* BeRe2 in I4/mcm, (110) face: DFT (r2SCAN) surface energy 3.99 J/m2
* CaCo3Si2 in Imma: DFT (r2SCAN) density 5.57 g/cm³, energy above competing phases 52 meV/atom, cohesive energy 4.67 eV/atom, states at Fermi level 0.42 per eV per atom
* Bi6NpO12 in R-3: hybrid DFT (HSE06) volume 16.5 Å³/atom
* MnSiY in P4/nmm: DFT (r2SCAN) volume 19.3 Å³/atom
* AsRhSb in P2_1/c, light: sun, lifetime: 1, gap: HSE06, bands: semilocal, shift: 0.16: AMSET (on r2SCAN's bands) (remark: with an input set by hand) mobility of electrons in the cell 467.1 cm²/(V s), mobility of holes in the cell 328.9 cm²/(V s)
* CoAl2O4 in Fd-3m: the RPA on the spins' coupling (on r2SCAN+U's orbitals) lead of parallel spins by the RPA -8 meV per magnetic atom
* Rb2SiS3 in C2/m: DFT (r2SCAN) volume 30.0 Å³/atom; vs lab value: volume 29.48 Å³/atom (296 K, diffraction)
* InSbTe3 in R3m: a fit to the RPA's screening (on r2SCAN's bands) inverse range of the screening 1.16 Å⁻¹
* In2Ni2Th in P4/nmm: DFT (r2SCAN) volume 19.9 Å³/atom
* FeC6N2H6S2Cl2 in C2/c: hybrid DFT (HSE06) calculated least direct gap 3.00 eV
* orthorhombic MgGeN2 in Pna21, (100) surface: DFT (r2SCAN) surface energy 1.84 J/m2
* germyl chloride in Cmc2_1: hybrid DFT (HSE06) calculated least direct gap 6.02 eV